First-principles data

Within LDA, GaO (gallium monoxide) in P4_12_12 is found to have a V/N of 15.9 Å^3/atom.
Within LDA, iridium copper oxide (IrCuO4) in Cmmm (remark: doubtful) is found to have a V/N of 10.0 Å^3/atom.
In2B2PAs3 in Cm (-1.5% isotropic strain within the (010) plane) was studied in PET-OMAD-S (machine-learned potential), where its V/N equals 19.1 Å^3/atom.
Experimentally, unstrained C18H12F4 (P-1) has a volume of 10.41 Å³/atom (183 K, diffraction). Within HSE06+D3, C18H12F4 in P-1 (-2% uniaxial strain along [010]) is found to have a V/N of 10.1 Å^3/atom.
vanadium molybdenum chromium nitride (V2MoCrN4) in P-6m2 was studied in vdW-DF3-opt1, where its V/N equals 8.7 Å^3/atom.
Within r2SCAN, platinum copper phosphide (Pt5CuP) in P4/mmm (uniaxial strain ε = -2.4% along [100]) is found to have a V/N of 14.8 Å^3/atom.
MgCd3SeTe3 in Cm was studied in PET-OMAD-S+D3(BJ) (machine-learned potential), where its V/N equals 31.1 Å^3/atom.
Within r2SCAN, iron nickel palladium antimonide (FeNi4PdSb) in P4/mmm is found to have a V/N of 13.6 Å^3/atom.
Within r2SCAN, ordered TiTa1.5Nb1.5 in Immm is found to have a V/N of 17.8 Å^3/atom.
Within PBEsol, Fe2CrCSn in P4/mmm (+2% isotropic strain within the (001) plane) is found to have a V/N of 11.7 Å^3/atom.
In the lab, unstrained Cr3Ir (Pm-3n) shows a volume of 12.85 Å³/atom (diffraction). Within mBEEF, the Cr-Ir compound Cr3Ir in Pm-3n (+1.5% isotropic strain within the (001) plane) is found to have a V/N of 12.0 Å^3/atom.
MgLa2NbO6 in R-3 was studied in PBEsol, where its V/N equals 12.5 Å^3/atom.